Simulation summary

formula	space group	system	functional	volume [Å³ per atom]	measured
CTa	P6_3/mmc, no. 194	initially wurtzite	PET-OMat-S (machine-learned potential)	13.2	CTa (Fm-3m): volume 11.04 Å³/atom (diffraction)